First-principles data

Crystal & Symmetry & System & Method & Remark & Result & experiment \\
\hline
B$_{2}$CsNbO$_{6}$ & Pmn2$_{1}$, no. 31 & on the r2SCAN structure & an optimally tuned hybrid with spin-orbit coupling & - & calculated least direct gap 6.01 eV & - \\
KLuO$_{8}$W$_{2}$ & C2/c, no. 15 & - & LDA & - & longitudinal speed of sound 4.64 km/s; transverse speed of sound 2.32 km/s; Debye temperature 326 K & Debye temperature 303 K (calorimetric, T^3 term of the low-temperature heat capacity) \\
Na2ZnSn2S6 & Fdd2 & on the r2SCAN+rVV10 structure & DD-r²SCANH with spin-orbit coupling & - & calculated least direct gap 3.56 eV & band gap 2.71 eV (orthorhombic) \\
bowieite (Rh$_{2}$S$_{3}$) & - & - & RPBE & - & lattice constant a 8.602 Å; lattice constant b 6.075 Å; lattice constant c 6.226 Å & a = 8.462, b = 5.985, c = 6.138 Å (diffraction, on the paper's own axes) \\
K2B4O7 & P-1 & - & PBE0 & - & formation energy -2.49 eV/atom & K2B4O7 (phase not stated): formation enthalpy -796.9 kcal/mol, or -2.658 eV/atom (polycrystal, 298 K, solution calorimetry) \\
K2Mn(SO4)2·2H2O & P-1 & - & MS2 & in its own antiferromagnetic order & magnetic moment 0.00 μB/atom & - \\
ScAu2 & I4/mmm & - & rVV10 & - & formation energy -0.82 eV/atom & formation enthalpy -250.2 kJ/mol, or -0.8644 eV/atom (high-temperature direct synthesis calorimetry) \\
inverse Heusler CoFe$_{2}$Ga & - & - & PBE+D3 & - & formation energy -0.18 eV/atom & - \\
BaO$_{8}$SeV$_{2}$ & Pnma, no. 62 & - & r²SCANh & - & lattice constant a 14.042 Å; lattice constant b 5.348 Å; lattice constant c 9.005 Å & a = 13.929, b = 5.379, c = 8.985 Å (296 K, diffraction, on the paper's own axes) \\
hemimorphite (Zn$_{4}$Si$_{2}$O$_{7}$(OH)$_{2}$·H$_{2}$O) & - & - & r²SCAN0 & - & calculated least direct gap 6.59 eV & - \\
GdAlO3 perovskite & Pnma & - & PET-OMat, Reuss's bound at 300 K, on a structure that the potential relaxed and DFT didn't & - & bulk modulus 176 GPa & bulk modulus 203 GPa (perovskite, adiabatic aggregate value) \\
Si$_{2}$Zr & Cmcm, no. 63 & - & rev-vdW-DF2 & - & elastic constant C33 280 GPa; elastic constant C44 106 GPa; elastic constant C66 109 GPa & - \\
cementite (CFe$_{3}$) & Pnma, no. 62 & - & r²SCAN+D3 & - & formation energy 0.14 eV/atom & formation enthalpy 0.065 eV/atom (298 K) \\
orthorhombic Bi$_{2}$S$_{3}$ & - & - & optB88-vdW & - & formation energy -0.43 eV/atom & formation enthalpy -143.1 kJ/mol (orthorhombic, 298 K) \\
infinite-layer LaNiO$_{2}$ & - & - & B3LYP & - & elastic constant C33 262 GPa; elastic constant C44 30.7 GPa; elastic constant C66 88.3 GPa & - \\
goslarite (ZnSO$_{4}$·7H$_{2}$O) & - & - & BEEF-vdW & - & isotropic shear modulus 10.1 GPa; isotropic Young's modulus 26.5 GPa; isotropic Poisson's ratio 0.308; elastic constant C11 34.6 GPa; elastic constant C12 18.8 GPa; elastic constant C13 17.8 GPa & - \\
RbCuZrS3 & Cmcm & - & optB88-vdW & - & calculated least direct gap 0.66 eV & band gap 1.44 eV (diffuse reflectance) \\
Ag$_{3}$Ba$_{4}$Ge$_{20}$ & Pm$\bar{3}$n, no. 223 & - & PBE+D3 & - & longitudinal speed of sound 3.83 km/s; transverse speed of sound 1.94 km/s; Debye temperature 225 K & Debye temperature 323 K (type-I clathrate, calorimetric, heat capacity) \\
roquesite (CuInS$_{2}$) & - & - & revPBE+D3 & without LO-TO splitting & highest zone-center phonon 330 cm-1 & highest zone-centre phonon 328 cm⁻¹ (infrared spectroscopy) \\
I$_{6}$TeTl$_{2}$ & P2$_{1}$/c, no. 14 & on the r2SCAN+rVV10 structure & PBE0 & - & calculated least direct gap 2.79 eV & optical gap 1.47 eV (optical) \\
ThCr2Si2-type As$_{2}$LaPd$_{2}$ & - & - & r²SCAN+D4 & - & longitudinal speed of sound 4.49 km/s; transverse speed of sound 2.23 km/s; Debye temperature 276 K & Debye temperature 261 K (calorimetric, low-temperature specific heat) \\
O$_{4}$Os & C2/c, no. 15 & - & LAK & - & lattice constant a 9.172 Å; lattice constant b 4.371 Å; lattice constant c 8.377 Å; cell angle β 116.59 degrees & - \\
InSb-I & - & on the r2SCAN+rVV10 structure & B3LYP & - & calculated band gap 0.44 eV & band gap 0.23 eV (zinc blende, literature experimental data extrapolated to 0 K) \\
marcasite P$_{2}$Ru & - & on the r2SCAN structure & G0W0@PBE & - & calculated band gap 0.88 eV & optical gap 0.8 eV (298 K) \\
SeCl4 & C2/c & - & revPBE & it relaxed far from the starting structure & calculated least direct gap 3.19 eV & - \\
otavite (CdCO3) & R-3c & - & HSE06+D3 & - & bulk modulus 109 GPa & bulk modulus 97 GPa (calcite structure, powder, 300 K, high-pressure energy-dispersive XRD) \\
CrS & C2/c, no. 15 & - & LAK & - & formation energy -0.90 eV/atom & formation enthalpy -155.65 kJ/mol, or -0.8066 eV/atom (monoclinic, 298 K) \\
cubic BaO$_{3}$Sn & Pm$\bar{3}$m, no. 221 & - & revPBE+D3 & - & longitudinal speed of sound 6.09 km/s; transverse speed of sound 3.62 km/s; Debye temperature 492 K & longitudinal speed of sound 6.37 km/s (at 95% of full density, at room temperature, by ultrasonic pulse-echo, on a polycrystal), transverse speed of sound 3814 m/s (ceramic, 95% dense, ultrasonic pulse-echo), Debye temperature 522 K (cubic, ceramic, from elastic constants) \\
KCN & Pmmn & - & revPBE & - & volume 25.6 Å³/atom & - \\
LuCo3B2 & P6/mmm & - & optB88-vdW & - & longitudinal speed of sound 6.30 km/s; transverse speed of sound 3.61 km/s; Debye temperature 542 K & Debye temperature 476 K (calorimetric, specific heat) \\
MnWO4 & P2/c & - & PBEsol, Reuss's bound at 300 K, on the crystal relaxed again in that & - & bulk modulus 126 GPa & bulk modulus 131 GPa (single crystal, high-pressure single-crystal diffraction of Macavei and Schulz) \\
Cr3Si-type Mo$_{3}$Si & - & - & MS2 & - & lattice constant a 4.874 Å & a = 4.9 Å (A15) \\